1. barium strontium manganese oxide (BaSrMn<sub>2</sub>O<sub>6</sub>) (No. 164), 2/2 superlattice: DFT (r2SCAN) (remark: not the ground state) cell volume per atom 13.1 A^3/atom
2. CNNbTa (No. 156), 4/4 superlattice: DFT (r2SCAN) (remark: doubtful: it includes the strain energy of another functional's geometry) formation enthalpy -0.95 eV/atom
3. Pd3CoSe2Te2 (P3m1): DFT (r2SCAN) cell volume per atom 19.1 A^3/atom
4. CsCl-type RbBr (Pm-3m): r2SCAN+SOC cell volume per atom 35.2 A^3/atom [experimental value: RbBr (Fm-3m): volume = 40.65 Å³/atom (diffraction)]
5. Hf-Mg-Zn compound HfMgZn<sub>4</sub> (No. 51), 2/2 superlattice: vdW-DF2 calculated band gap 0.00 eV
6. NbWAl10 (P321), 2 + 2 superlattice: DFT-PBEsol formation enthalpy -0.19 eV/atom
7. Al<sub>2</sub>AsIn<sub>2</sub>PSb<sub>2</sub> (No. 25), 1/1 superlattice: LAK direction-averaged hole mass m<sub>h</sub> (harmonic mean) 0.163 m0
8. SnSSe, sheet, two layers, parallel, Se over Sn: rev-vdW-DF2 (remark: doubtful) electron affinity 5.99 eV
9. thorium nitride bromide (No. 129): PET-MAD-S 1.6 (machine-learned potential) Voigt–Reuss–Hill shear modulus 39.08 GPa, E<sub>VRH</sub> 94.07 GPa, stiffness matrix element C11 161.1 GPa, stiffness matrix element C12 47.71 GPa, stiffness matrix element C13 32.42 GPa, stiffness matrix element C33 41.35 GPa
10. PbSeSnTe (No. 123): rev-vdW-DF2 cell volume per atom 32.3 A^3/atom
11. AsI<sub>2</sub>S<sub>2</sub>Sb (No. 11), 4/4 superlattice: PET-OMat-S+D3(BJ) (machine-learned potential) cell volume per atom 27.8 A^3/atom
12. ordered MgS<sub>0.5</sub>Te<sub>0.5</sub> (No. 160): MS2 (remark: doubtful) direction-averaged hole mass m<sub>h</sub> (harmonic mean) 0.481 m0
13. alpha-BeCl2 (Ibam): DFT (LDA) cell volume per atom 19.8 A^3/atom [experimental value: volume = 22.58 Å³/atom (diffraction)]
14. NNb<sub>2</sub>O (No. 166): DFT-PBE density of states N(E) averaged over approximately E<sub>F</sub> ± 0.4 eV 0.556 states/eV per atom
15. CuPt-ordered GaP<sub>0.5</sub>As<sub>0.5</sub> (No. 160): DFT (r2SCAN) orientationally averaged electronic relative permittivity ε<sub>r</sub>,∞ 10.29, static refractive index n(0) averaged over directions 3.208
16. Cl<sub>2</sub>I<sub>2</sub>KLi<sub>2</sub>Na (No. 160), 1/1 superlattice: PW91 electron effective mass 0.40 m0
17. Pb3CdTe2Se2 (Cm), 1 + 1 superlattice: DFT (r2SCAN) formation enthalpy -0.56 eV/atom
18. Hf4CN (Cmmm), 1 + 1 superlattice: DFT (r2SCAN) density of states N(E) averaged over approximately E<sub>F</sub> ± 0.4 eV 0.422 states/eV per atom
19. TaSSe (P-6m2): optB88-vdW (remark: doubtful) density of states N(E) averaged over approximately E<sub>F</sub> ± 0.4 eV 0.643 states/eV per atom
20. BeBr2 (Ibam): r2SCAN+rVV10 cell volume per atom 26.1 A^3/atom [experimental value: volume = 26.77 Å³/atom (diffraction)]
21. copper silver indium sulfide (CuAgIn<sub>2</sub>S<sub>4</sub>) (No. 115), 2/2 superlattice: MACE-MPA-0+D3(BJ) (machine-learned potential) formation enthalpy -0.51 eV/atom
22. Al<sub>3</sub>As<sub>2</sub>InP<sub>2</sub> (No. 38), 3/3 superlattice: DFT (r2SCAN) (remark: doubtful) electron effective mass 0.34 m0
23. palladium tin lead germanide (Pd<sub>4</sub>SnPbGe<sub>2</sub>) (No. 4), 2/2 superlattice: DFT (LDA) cell volume per atom 17.4 A^3/atom
24. CsLuSSe (No. 11), 2/2 superlattice: DFT (r2SCAN) average distance from S to its 3 nearest neighbors 2.731 angstrom, average distance from Se to its 3 nearest neighbors 2.838 angstrom